NaNbS₂ in P6₃/mmc, no. 194 by DFT (PBEsol) -> volume 18 Å³ per atom; vs experimental value: volume 17.81 Å³/atom (diffraction)